First-principles data

Experimentally, Cu3Sn (phase not stated) has a density of 8.9 g/cm³ (298 K). According to r²SCAN, γ-Cu₃Sn has a density of 9.13 g/cm^3, an energy relative to competing phases of 89 meV per atom, a cohesive energy of the solid of 3.65 eV/atom and a N(EF) of 0.20 per eV per atom.

At the r²SCAN level, monoclinic K₂AgAuTe₂ (P2/m) shows an electronic dielectric constant of 6.04.

According to GGA-PBEsol, Sc2Cd6SnC (R3m) has a density of 7.35 g/cm^3 and a N(EF) of 0.45 per eV per atom.

In the lab, Cs3Bi2Br9 (P-3m1) shows an optical gap of 2.6 eV (trigonal layered perovskite derivative, powder, UV-vis diffuse reflectance). According to derived from HSE06 and from r²SCAN's bands fitted to HSE06's (with spin-orbit coupling), Cs3Bi2Br9 (P-3m1) (temperature: 300, bands: hse06, carriers: holes, doping: 19) has a computed Eg (with SOC) of 2.23 eV.

At the an optimally tuned hybrid (PBE-based) level, HgAl2S4 (I-4) shows a short-range HFX fraction αSR (tuned) of 33.1 % and a spread of the Wannier function used for tuning of 1.90 Å².

At the r²SCAN level, orthorhombic K₂Ga₂As₂O₇ (Imm2) shows a conduction-band density of states effective mass of 2.71 mₑ, a m*e along the lightest axis of 0.95 mₑ, a heaviest principal electron mass of 6.48 mₑ, a CB to CB+1 separation ΔE at the CBM k-point of 0.94 eV, a hole DOS mass of 7.27 mₑ and a hole effective mass in the lightest direction of 0.84 mₑ.

According to r²SCAN, with polar phonons by Feynman's polaron, rhombohedral BiAlO₃ has a Fröhlich polaron mass for electrons of 0.509 mₑ.

At the r²SCAN level, tetragonal Cu₆P (P4/mmm) shows a density of 7.93 g/cm^3, an energy relative to competing phases of 54 meV per atom, a cohesive energy of the solid of 3.82 eV/atom and a N(EF) of 0.34 per eV per atom.

In experiments on LaOI (P4/nmm), the volume is 26.12 Å³/atom (diffraction). At the r²SCAN level, tetragonal LaOI (P4/nmm) shows an average volume per atom of 27.6 Å3/atom.

According to r²SCAN, triclinic PbCd₅Ti₇O₂₀ (P1) has an average volume per atom of 11.4 Å3/atom.

At the r²SCAN level, tetragonal RbAuS₂ (P4/mbm) shows an electronic dielectric constant of 5.85.

According to r²SCAN with the coupling to phonons, LiZrRuSn (F-43m) has a r2SCAN Sommerfeld coefficient of 24.72 mJ/(mol K²).

According to r²SCAN+rVV10, LiBaAgS2 (P3m1) has a ΔEf of -1.45 eV/atom.

According to GGA-PBEsol, Na2Sr2Hg (I4/mmm) (wavelength: 633, thickness: 10) has a yellowness (b*) of 7, a chroma in the L*a*b* color space of 8, a flat-surface solar absorptance of 27 %, a daylight transmittance at a film thickness of 10 nm of 62 %, a width of the photon-energy range with indefinite permittivity of 0.00 eV and a 633 nm reflectivity contrast between light polarizations of 3 points.

According to r²SCAN+rVV10, BaPdAs2 (Cmcm) has a density of 6.24 g/cm^3, an energy relative to competing phases of -22 meV per atom and a cohesive energy of the solid of 4.14 eV/atom.

According to r²SCAN, KPF6 (R-3) has an electronic dielectric constant of 1.92.

At the r²SCAN level, orthorhombic RbMgAlF₆ (Imma) (remark: without LO-TO splitting) shows a maximum zone-center phonon frequency (no LO-TO splitting) of 648 cm⁻¹.

At the GGA-PBE level, orthorhombic KLiSe₃ (Cmc2₁) shows a density of 3.56 g/cm^3, an energy relative to competing phases of 62 meV per atom and a cohesive energy of the solid of 2.80 eV/atom.

According to r²SCAN, La4Ac2O6Te3 (I4/mmm) has an energy relative to competing phases of 6 meV per atom.

In the lab, Ca(IO3)2 (lautarite, P21/c) shows a density of 4.5 g/cm³. According to r²SCAN, monoclinic Ca(IO₃)₂ (P2₁) has a density of 4.28 g/cm^3 and a cohesive energy of the solid of 3.51 eV/atom.

At the r²SCAN level, trigonal Bi₂SeS₂ (P3̄m1) shows a static dielectric constant κ of 59.3.

At the HSE level, rhombohedral Tl₂GeTeO₆ (R3) shows an average volume per atom of 19.5 Å3/atom.

According to r²SCAN, cubic LiZnN (F4̄3m) has an average electron effective mass of 0.16 mₑ.

According to PBEsol, with HSE06's band energies, tetragonal Na₂CdSiO₄ (I4̄2m) has a basal-plane electron mobility (tetragonal, trigonal or hexagonal crystal) of 74 cm2/V·s.